crystal; symmetry; case; method; remark; result; experimental value
In3SbS6; P21/m, monoclinic; (010) facet, 3.8 Å film; PBEsol; -; CBM depth below vacuum 4.4 eV; -
NaGeBiTe3; P3m1; (11-20) surface, 6.5 Å film; HSE06; -; "mean nearest-neighbour distance 2.822 Å; separation of the film's two opposite outermost atomic planes 4.511 Å; minimum interatomic distance 2.534 Å"; -
Y4GaN3; P63/mmc; neutral Ga-on-Y antisite (6-fold site), 48-atom cell, from the pure elements; LDA; doubtful: it includes the strain energy of another functional's geometry; defect formation energy 5.2 eV; -
TiRuAl5; P4/mmm, tetragonal; Hf_Ti, 1 in 4; r2SCAN-L; doubtful: it includes the strain energy of another functional's geometry; energy of substitution -0.1 eV; -
BaRh2P2; I4/mmm, tetragonal; -; r²SCAN; -; "length of lattice vector a 3.938 Å; cell length c 12.79 Å"; a = 3.939, c = 12.576 Å (ThCr2Si2-type tetragonal, ceramic, 300 K, powder XRD)
LaH2I; P-3m1; sheet, 2 layers; HSE06+D3; -; electron effective mass 0.94 mₑ; -
WMn2Al; Fm-3m, cubic; (110) facet, 4.1 Å film; SevenNet-0 (machine-learned potential); -; surface energy 2.5 J m-2; -
LaZnAs2; P4/nmm, tetragonal; (100) facet, 8.1 Å film; rev-vdW-DF2; -; workfunction 3.9 eV; -